According to PBE+D3(BJ), antifluorite Na$_{2}$Te (ε_[111] = +1.6%, uniaxial) has a strain energy E$_{s}$ of 0.958 meV/atom and a uniaxial stress σ (positive in tension) of 0.574 GPa.

According to r²SCAN, Th2PdAu3 [P-6m2] has a calculated band gap E$_{g}$ of 0.00 eV.

According to optB88-vdW, K3Sb2Cl9 [P321] (+3% biaxial strain in the (0001) plane, other dimensions held) has a m$_{h}$* (harmonic average over directions) of 0.854 m₀.

At the PBE level, BaSrCa2Ti4O12 [I4/mmm] (+3% biaxial strain in the (001) plane) shows a strain perpendicular to the (001) plane of -1.687 %.

At the PBE level, PbSnSe2 [R-3m] (remark: without LO-TO splitting) shows an ω$_{max}$(Γ) of 136 1/cm.

According to PBE, IrNiCu$_{4}$Ga$_{4}$ [#99] (ε_[001] = -1.5%, uniaxial) has a calculated band gap E$_{g}$ of 0.00 eV.

At the PBEsol+D3(BJ) level, Zn2CdSe3 [Cmc21] (remark: doubtful: it includes the strain energy of another functional's geometry) shows a formation enthalpy of -0.55 eV per atom.

According to PBEsol, CoNi$_{3}$Al$_{4}$ [#166] (ε$_{biax}$ = +1.5% in the (0001) plane) has an average volume per atom of 11.9 A^3/atom.

According to RPBE, GaAlCO [#156] (under 20 GPa) has an average volume per atom of 11.2 A^3/atom.

At the HSE06@PBE level, a sheet of In$_{5}$GaS$_{6}$ (at the lattice parameters of In$_{5}$GaSe$_{6}$) shows an ionization potential (IP) of 6.53 eV.

According to PET-MAD-S 1.6 (machine-learned potential), ordered Ge$_{0.75}$Si$_{0.25}$O$_{2}$ [#148] (ε$_{biax}$ = -2% in the (10$\bar{1}$0) plane) has an average volume per atom of 8.1 A^3/atom.

When WS2 (P63/mmc) is measured, the density is 7.7325 g/cm³ (molybdenite, 299 K, X-ray diffraction) and a = 3.154 Å (2H). According to rVV10, tungstenite (WS$_{2}$) [#194] has a calculated density of 7.376 g/cm³, a mean nearest-neighbour distance of 2.440 angstrom, a lattice constant a of 3.214 angstrom, a unit cell dimension c of 12.48 angstrom and an average distance from the S site to its 3 nearest neighbors of 2.440 angstrom.

According to r²SCAN, BaRhFeO$_{4}$ [#59] has a net magnetic moment μ of 0.00 μ_B/atom.

At the PBEsol level, Li$_{2}$S [#224] shows an effective mass of electrons of 0.41 m₀.

In the lab, unstrained FeSe2 (Pnnm) shows a band gap of 0.9 eV. At the PBE level, marcasite-type FeSe2 [Pnnm] (+3% uniaxial strain along [001], other dimensions held) (remark: doubtful) shows a calculated band gap E$_{g}$ of 0.44 eV.

At the LDA level, VPtSSe3 [P3m1] (+0.8% biaxial strain in the (0001) plane) shows an average DOS within approximately ±0.2 eV of the Fermi level of 0.416 states/eV per atom, a spin polarization around the Fermi energy of 76.75 % and a highest spin moment of any atom of 1.310 Bohr magnetons.

According to r²SCAN, FeNi$_{3}$B$_{2}$ [#42] (ε_[010] = +3%, uniaxial) (remark: not the ground state) has an average DOS within approximately ±0.2 eV of the Fermi level of 0.535 states/eV per atom, a spin polarization around the Fermi energy of -47.85 % and a highest spin moment of any atom of 2.763 Bohr magnetons.

According to PBEsol, HfTiSO [P3m1] has a formation enthalpy of -1.95 eV per atom.

According to PBEsol, ordered Sn$_{0.2}$Si$_{0.8}$C [#160] (ε_[1$\bar{1}$00] = -2.4%, uniaxial) has an average volume per atom of 11.2 A^3/atom.

Experiment gives unstrained MnSO4 (Cmcm) an ordered moment of 4.8 μB (for Mn, 4.2 K, neutron powder diffraction). At the HSE03 level, MnSO$_{4}$ [#63] (ε$_{biax}$ = +1.5% in the (100) plane) shows a highest spin moment of any atom of 4.628 Bohr magnetons.

According to PET-OMat-S (machine-learned potential), ordered In$_{0.25}$Ga$_{0.25}$Al$_{0.5}$N [#111] (ε_[100] = +2%, uniaxial) has a strain energy E$_{s}$ of 2.654 meV/atom and a uniaxial stress σ (positive in tension) of 3.486 GPa.

At the LDA level, FeCo2NiB4 [Pm] (-2% biaxial strain in the (010) plane) shows a strain energy E$_{s}$ of 10.54 meV/atom and a half-trace of the in-plane stress tensor (compression negative) of -11.38 GPa.

According to r²SCAN, Al$_{4}$PN$_{3}$ [#8] has an effective mass of electrons of 0.28 m₀.

According to PBEsol, K$_{2}$PtH$_{4}$ [#139] (-2.4% uniaxial deformation along [100], cell otherwise fixed) has a total (electronic + ionic) dielectric constant of 5.8.

At the r²SCAN level, Nb4O5S5 [P-1] (remark: doubtful) shows an average DOS within approximately ±0.4 eV of the Fermi level of 0.221 states/eV per atom.

At the MACE-MPA-0+D3(BJ) (machine-learned potential) level, CdMg2As2 [P-3m1] shows an average volume per atom of 21.8 A^3/atom.

According to PBE, WTiO$_{4}$ [#65] (ε_[001] = -2.4%, uniaxial) has a calculated band gap E$_{g}$ of 0.00 eV.

Experiment gives Ba (Im-3m) a volume of 62.50 Å³/atom (5 K, diffraction). At the PET-OMat-S (machine-learned potential) level, fcc Ba shows an average volume per atom of 65.4 A^3/atom.

According to PBE, ordered Ga$_{1.5}$Al$_{0.5}$O$_{3}$ [#8] (ε_[001] = -0.75%, uniaxial) has a lattice constant a of 12.36 angstrom, a b lattice parameter of 3.039 angstrom, a unit cell dimension c of 5.795 angstrom, a calculated density of 5.219 g/cm³, a mean nearest-neighbour distance of 1.877 angstrom and a shortest O–X distance (X in the first shell) of 1.851 angstrom.

At the HSE06@PBE level, GeHf$_{2}$N$_{4}$ [#11] shows a calculated band gap E$_{g}$ of 2.59 eV.

At the PW91 level, Ba$_{2}$ZrPbO$_{6}$ [#123] shows a calculated band gap E$_{g}$ of 0.00 eV.

At the PBEsol level, TiSn$_{2}$SiO$_{8}$ [#35] shows an average volume per atom of 10.6 A^3/atom.